TeS₂ (tellurium disulfide) (P3̄m1) | r2SCAN+rVV10 | bulk elastic modulus 32 GPa
half-Heusler LuPtSb (F-43m) | r2SCAN+rVV10 | bulk elastic modulus 120 GPa
LaCoO₃ (lanthanum cobaltite) (P2₁/m) | r2SCAN+U | bulk elastic modulus 169 GPa [observed: LaCoO3 (R-3c): bulk modulus = 134 GPa (powder, 120 K, neutron diffraction to 6 GPa)]
LaCo4Ru (Cmmm) | r2SCAN | bulk elastic modulus 141 GPa
Nb₂SiO (P4/mmm) | r2SCAN | bulk elastic modulus 187 GPa
Ti5Co8Rh2In5 (I4/m) | r2SCAN | bulk elastic modulus 155 GPa
Al₂Co₅Ca₃Si₅ (Imm2) | r2SCAN | bulk elastic modulus 106 GPa
Be₈SiB₄ (R3m) | r2SCAN | bulk elastic modulus 159 GPa
MgNa₂As₂ (P4/mbm) | r2SCAN+rVV10 | bulk elastic modulus 42 GPa
2H-barium manganite (P6₃/mmc) | r2SCAN+U | bulk elastic modulus 93 GPa
LaRuSi (P4/nmm) | r2SCAN+rVV10 | bulk elastic modulus 77 GPa
SnZnCs₂ (Cmcm) | r2SCAN | bulk elastic modulus 12 GPa
Fe₈Co₃CaO₁₆ (R3m) | r2SCAN+U | bulk elastic modulus 175 GPa
Mn₅Ge (Cmmm) | r2SCAN | bulk elastic modulus 72 GPa
CrMo₄TiZr₂N₃ (P4/mmm) | PBEsol | bulk elastic modulus 270 GPa
MnNb₂ (Cmmm) | r2SCAN | bulk elastic modulus 149 GPa
Ga₂BeO₄ (Fd3̄m) | r2SCAN | bulk elastic modulus 210 GPa
V₃YSr₈O₁₆ (I4/m) | r2SCAN+U | bulk elastic modulus 119 GPa
Cu₂ZnMnAs₂O₈ (C2/m) | r2SCAN+U | bulk elastic modulus 130 GPa
Fe₄ThSi (P3m1) | r2SCAN | bulk elastic modulus 119 GPa
Nb₂MnLi₂O₅ (R3m) | r2SCAN+U | bulk elastic modulus 153 GPa
Ni₂B (dinickel boride) (P6₂22) | r2SCAN | bulk elastic modulus 280 GPa [observed: Ni2B (I4/mcm): bulk modulus = 236.8 GPa (powder, high-pressure X-ray diffraction)]
Fe₇Nb₂Ti₃ (P3̄m1) | r2SCAN | bulk elastic modulus 148 GPa
Mn₂As (dimanganese arsenide) (P4/nmm) | r2SCAN | bulk elastic modulus 75 GPa